DFT results

We ran HSE06 on BaPdSn [P6₃/mmc] and found that its atomic volume is 30.7 Å^3/atom.
We ran HSE06+D3(BJ) on SnZnSe₂ [R3m] (at 4 GPa) and found that its atomic volume is 23.6 Å^3/atom.
When AgHg₂InS₄ [I4̄2m] (+1% uniaxial strain along [001]) is calculated with SOGGA, the atomic volume is 24.4 Å^3/atom.
When RbTlIn₂Cl₄ [P2/m] (+3.6% biaxial strain in the (010) plane) is calculated with PBEsol, the atomic volume is 33.2 Å^3/atom.
Experimentally, Ta3Au (Pm-3n) has a volume of 17.78 Å³/atom (diffraction). When A15 Ta₃Au is calculated with PBEsol, the atomic volume is 17.4 Å^3/atom.
When CsBaCl₃ [P4/mbm] is calculated with MS1, the atomic volume is 41.2 Å^3/atom.
We ran r2SCAN on RbAgBr2 [R-3m] and found that its atomic volume is 31.3 Å^3/atom.
We ran r2SCAN on ScAl₄Sb₄P [I4̄] and found that its atomic volume is 28.5 Å^3/atom.
We ran OFR2 on La₆Te₄SO [C2/m] (at 8 GPa) (remark: doubtful: the cell isn't fully relaxed) and found that its atomic volume is 25.9 Å^3/atom.
When Ta (Im-3m) is measured, the volume is 18.01 Å³/atom (diffraction). When body-centered cubic tantalum is calculated with AM05+SOC, the atomic volume is 17.6 Å^3/atom.
We ran rMS-RPBEl on Zn5S3Se2 [I-4m2] and found that its atomic volume is 21.4 Å^3/atom.
We ran PET-OMat-S+D3(BJ) (machine-learned potential) on Sr₂ZnBiAs [Cmc2₁] and found that its atomic volume is 30.1 Å^3/atom.
We ran r2SCAN on Sn₂Ge₅C [Cmm2] (+1.6% biaxial strain in the (100) plane) and found that its atomic volume is 22.9 Å^3/atom.
We ran MACE-MPA-0 (machine-learned potential) on Cd₂Sn₂SeTe₃ [R3m] and found that its atomic volume is 29.5 Å^3/atom.
We ran r2SCAN on InSiP [R3m] and found that its atomic volume is 23.7 Å^3/atom.
We ran PBEsol on Mg₂Si₂P₃Bi [C2] and found that its atomic volume is 23.0 Å^3/atom.
We ran PET-MAD-S 1.6 (machine-learned potential) on NbMo₅PtAg [Pmm2] and found that its atomic volume is 15.9 Å^3/atom.
We ran HISS on Sr₂K₂NiO₂Se₂ [I4/mmm] and found that its atomic volume is 21.1 Å^3/atom.
When Sn₂S₃Se [C2/m] is calculated with rVV10, the atomic volume is 25.0 Å^3/atom.
We ran SevenNet-0 (machine-learned potential) on Sn₃Si₇ [I4̄m2] (-1.5% biaxial strain in the (001) plane) (remark: doubtful: it relaxed to a cell whose proportions differ from the given one's by over 8%) and found that its atomic volume is 23.8 Å^3/atom.
We ran PBEsol on ZrTiSi₂ [Pmc2₁] and found that its atomic volume is 16.0 Å^3/atom.
We ran PBEsol on V₆Mn₄CoPd [I4/mmm] and found that its atomic volume is 11.9 Å^3/atom.
We ran PET-OMat-S (machine-learned potential) on Ga₂AlAs₃ [P6₃mc] and found that its atomic volume is 23.7 Å^3/atom.
We ran PBEsol on WTaC₂ [P3̄m1] and found that its atomic volume is 10.6 Å^3/atom.
When KIO3 (P1) is measured, the volume is 17.76 Å³/atom (diffraction). We ran r2SCAN on potassium iodate [Pmn2₁] and found that its atomic volume is 17.8 Å^3/atom.
Experimentally, PdZn (P4/mmm) has a volume of 14.06 Å³/atom (diffraction). When PdZn [C2/m] is calculated with PET-MAD-S 1.6 (machine-learned potential), the atomic volume is 14.1 Å^3/atom.
When BaCuGa₃ [I4mm] is calculated with r2SCAN, the atomic volume is 21.3 Å^3/atom.
In the lab, Au3Cu (Pm-3m) shows a volume of 15.58 Å³/atom (diffraction). When Au3Cu [Cmmm] is calculated with PBEsol, the atomic volume is 15.8 Å^3/atom.
When PtNi [R-3m] (-0.5% biaxial strain in the (11-20) plane) is calculated with MEAM (force field), the atomic volume is 13.1 Å^3/atom.
When Ti2Mg [Cmcm] is calculated with r2SCAN, the atomic volume is 18.4 Å^3/atom.
We ran r2SCAN on Ag₂SnGeBr₆ [R3] (-3% uniaxial strain along [0001]) and found that its atomic volume is 32.0 Å^3/atom.
When AuGeBi [P3m1] is calculated with SOGGA, the atomic volume is 22.8 Å^3/atom.